When wurtzite ZnTe [P63mc] is calculated with PBE0@PBE, the calculated band gap is 2.98 eV. Experimentally, ZnTe (P63mc) has a band gap of 2.3 eV (nanostructure, micro-photoluminescence of single nanowires at room temperature).
We ran mBJ on 15R-SiC [R3m] (+1% biaxial strain in the (0001) plane) and found that its hole mass (harmonic mean over directions) is 0.612 m_e. As measured, unstrained SiC (phase not stated) has a hole mass of 1 m_e.
We ran PET-OMAD-S (machine-learned potential) on Ti8C5 [R-3m] (+1% biaxial strain in the (0001) plane) and found that its energy relative to the unstrained cell is 2.431 meV/atom and its mean in-plane stress, positive in tension is 3.205 GPa.
We ran DFT (LDA) on Mn2PtCo [C2/m] (at 7.5 GPa) and found that its density of states within about 0.2 eV of the Fermi level is 1.385 states/eV per atom and its mean Fermi velocity is 2.725 10⁵ m/s.
We ran DFT (r2SCAN) on Ag2InSn [Cmmm] and found that its mean Fermi velocity is 11.97 10⁵ m/s.
We ran DFT (LDA) on InGaO3 [Cm] (+2% uniaxial strain along [010]) and found that its calculated band gap is 0.93 eV. Measurements on unstrained InGaO3 (β-Ga2O3 type, C2/m) find a band gap of 3.3 eV (approximate).
When YAlN2 [I41/amd] is calculated with DFT-PBE, the density is 4.963 g/cm³, the mean distance to the nearest neighbour is 2.046 Å, the lattice constant a is 4.738 Å, the lattice constant c is 8.581 Å and the mean distance from the Al site to its 6 nearest neighbours is 2.234 Å.
We ran r²SCAN+D3(BJ) on HfZr2S3Se3 [P3m1] and found that its formation energy is -1.72 eV/atom.
We ran DFT-PBEsol on a 2D sheet of SbVTe4 (+3% uniaxial strain in its plane, at right angles to a shortest lattice vector, other dimensions held) and found that its work function is 5.07 eV.
When Ge5SiP6 [Cm] (-1.2% uniaxial strain along [100]) is calculated with PBE+D3(BJ), the volume is 19.4 Å³/atom.
When BaAlSiH [P3m1] (+3% biaxial strain in the (10-10) plane) is calculated with PET-OMAD-S+D3(BJ) (machine-learned potential), the volume is 20.3 Å³/atom.
We ran rev-vdW-DF2 on NbWMo2S8 [Pmm2] (remark: without LO-TO splitting) and found that its highest zone-center phonon frequency is 438 cm-1.
When SrMg2Pb [P4/mmm] is calculated with DFT-PBEsol, the formation energy is -0.12 eV/atom.
When Sr2HfTiO6 [Amm2] (+1.2% uniaxial strain along [100]) is calculated with DFT-PBEsol, the energy relative to the unstrained cell is 1.482 meV/atom and the uniaxial stress, positive in tension is 3.217 GPa.
When Ti2NbCo9 [Cmmm] (+3.6% uniaxial strain along [100]) is calculated with DFT (r2SCAN), the longest distance from Nb to its first shell of neighbours is 2.609 Å and the mean transverse strain is -0.916 %.
We ran DFT-PBE on PbNdZnTaO6 [F-43m] (at 5 GPa) and found that its volume is 12.7 Å³/atom.